## HfZr2TiSi8 [No. 38], Hf(Zr)^{0} center, pure-element reservoirs, 36-atom supercell
PBEsol results
formation energy: 0.3 eV

## MgLa2Ni3Sb4 [No. 115]
PBEsol results
density of states within about 0.4 eV of the Fermi level: 0.376 states/eV per atom

## TaTe4 (tantalum tetratelluride) [No. 15], Re(Ta) center, on 1 of 6 sublattice sites
PET-OMat-S (machine-learned potential) results
substitution energy: 2.1 eV

## orthorhombic LaGaO3 [Pnma], C substituting for O (site 1 of 2), 1 in 24
r2SCAN+rVV10 results
remark: doubtful
theoretical widest gap near the Fermi level: 1.728 eV
experiment: undoped LaGaO3 (orthorhombic perovskite, Pnma): band gap 4.4 eV

## LaCoIr [Imma]
LDA results
remark: doubtful: it includes the strain energy of another functional's geometry
energy of mixing from LaIr2 and LaCo2 in the Fd-3m structure: -56.37 meV/atom

## YSc3Cu4 [P4/mmm], Hf substituting for Sc (site 1 of 3), 1 in 12
r²SCAN results
density of states within about 0.4 eV of the Fermi level: 0.701 states/eV per atom

## Y2ZnIn [No. 225], V(Y)^{0} center, 32-atom supercell
r2SCAN+D3(BJ)-ATM+SOC results
density of states within about 0.4 eV of the Fermi level: 0.629 states/eV per atom

## Hf2ZrC2N [No. 164], (11-20) slab, 9.8 Å slab
HSE06 results
density of states within about 0.2 eV of the Fermi level: 0.218 states/eV per atom

## Ti2Al3 [P4/m]
PBEsol results
formation energy: -0.4 eV per atom

## HfZrC2 [No. 164], Zr(i)^{0} center, pure-element reservoirs, 36-atom supercell
HSE06 results
remark: doubtful: it includes the strain energy of another functional's geometry
formation energy: 9.1 eV

## SrRhZn, thin film exposing the (100) face, ≈9-Å-thick layer, indices in the ordered crystal's lattice basis
HSE06 results
work function: 3.0 eV

## WMo2Ge3Si3 [No. 8], Mn(Mo) center (next to 6 Ge and 4 Si), on 1 of 6 sublattice sites
SevenNet-0 (machine-learned potential) results
substitution energy: 1.1 eV

## Y3Rh2Au3, (10-10) film, about 12 Å thick (on the ordered crystal's own axes), with Pd for the outermost Rh
HSE06 results
theoretical band gap: 0.0 eV

## NbAlC [P4/nmm]
PBEsol results
remark: doubtful: the cell is unstable against strain in DFT
elastic constant C11: 306.5 GPa
elastic constant C12: 215.0 GPa
elastic constant C13: 99.13 GPa
elastic constant C33: 157.0 GPa
elastic constant C44: -16.19 GPa

## CaPt7Bi2P2 [No. 139], Ca(Bi)^{0} center, 24-atom supercell
r2SCAN+SOC results
density of states within about 0.4 eV of the Fermi level: 0.346 states/eV per atom

## SnGe4Se4Te [R3m], (11-20) surface, 6.0 Å film
r²SCAN results
electron affinity: 4.3 eV

## HMnNiO3 [No. 36], Li(i)^{0} center, pure-element reservoirs, 24-atom supercell
r2SCAN+rVV10 results
formation energy: -0.3 eV

## VPdS2 [No. 187], (11-20) slab, 9.2 Å slab
LDA results
density of states within about 0.2 eV of the Fermi level: 0.585 states/eV per atom

## La2Pd4CuGa3 [No. 115]
r2SCAN+D3(BJ)+SOC results
density of states within about 0.4 eV of the Fermi level: 0.612 states/eV per atom

## Ti7Al [Fm-3m], Ga substituting for Al, 1 in 4
r2SCAN+D3(BJ)-ATM results
substitution energy: -0.2 eV

## Hf6CoPd2 [No. 38], (010) slab, 6.9 Å slab
BEEF-vdW results
theoretical band gap: 0.0 eV

## TiNi (titanium nickelide) [No. 129]
HSE06 results
volume: 13 Å³ per atom
experiment: TiNi (P21/m): volume 13.73 Å³/atom (diffraction)

## BaCa4Se5 [C2/m]
r²SCAN results
volume: 28 Å³ per atom

## palmierite-type Ba3Nb2O8, Zr(Ba) center (4-fold site), on 1 of 6 sublattice sites
N12-SX results
remark: doubtful: the moment doesn't fit the electron count, so bands are partly filled on this k-mesh
theoretical widest gap near the Fermi level: 4.169 eV
theoretical gap between filled and empty levels: 0.000 eV
net spin moment of the cell: 1 μB
largest spin moment on one atom: 0.349 μB

## Bi3TaO7 [C2221], neutral O interstitial, 44-atom cell
DD-r2SCANH results
theoretical widest gap near the Fermi level: 3.975 eV
theoretical gap between filled and empty levels: 3.975 eV

## Sc2ZrGaN [P4/mmm], neutral Ga vacancy, 40-atom cell
HSE06 results
density of states within about 0.4 eV of the Fermi level: 0.430 states/eV per atom

## Sn3PtS8 [P2/m]
HSE06+D3 results
lattice constant a: 5.931 Å
lattice constant b: 3.619 Å
lattice constant c: 12.47 Å
density: 5.010 g/cm³
mean distance to the nearest neighbour: 2.476 Å
β of the conventional cell: 90.51 °

## Nb2VO6 [No. 12]
HSE06 results
formation energy: -2.8 eV per atom

## Sc2FeRuCo4C2 [I4/mmm]
MACE-MPA-0 (machine-learned potential) results
shear modulus (Hill average): 82.22 GPa
Young's modulus (Hill average): 212.5 GPa
highest zone-centre vibration of the computed cell: 527.6 cm⁻¹
energy of mixing from ScRuCo2C and ScFeCo2C in the P4/mmm structure: -0.465 meV/atom
Poisson's ratio (Hill average): 0.292
longitudinal speed of sound in a polycrystal: 6.174 km/s

## Rb3NaBe2F8 [No. 164], V(F)^{0} center (5-fold site), pure-element reservoirs, 28-atom supercell
PBEsol results
formation energy: 6.8 eV

## GaAlS3, Ga(Al)^{0} center in a sheet, 20-atom supercell
mTASK results
ionization energy: 7.1 eV

## Mn3Fe8Si5 [No. 221], V(Si)^{0} center (site 3 of 3), 32-atom supercell
optPBE-vdW results
density of states within about 0.4 eV of the Fermi level: 0.684 states/eV per atom
spin polarisation near the Fermi level: 66.01 %
net spin moment of the cell: 14.02 μB
largest spin moment on one atom: 2.347 μB